Calculated properties

Na6AsBi in P-6m2, (11-20) surface, 13.1 Å film | HISS | theoretical direct gap Eg,dir: 0.544 eV
C5 Si7 in Pm, neutral point defect Vac_{C} (site 1 of 5), cell size N_atoms = 48 | PBEsol | density of states N(E) averaged over approximately EF ± 0.4 eV: 0.169 states/eV per atom
(001) Nb1 Rh1 surface in P2₁/m, 9.7 Å thick film | HSE06 | theoretical bandgap: 0.00 eV; vs lab value: bulk Nb1 Rh1 (L1_0, P4/mmm): band gap 0 eV (a metal, no gap)
delafossite copper(I) gallium oxide in R-3m | WC | theoretical maximum gap around the Fermi energy: 0.795 eV | theoretical ε(lowest unoccupied) − ε(highest occupied): 0.795 eV; vs lab value: band gap 2.55 eV (powder, optical absorption)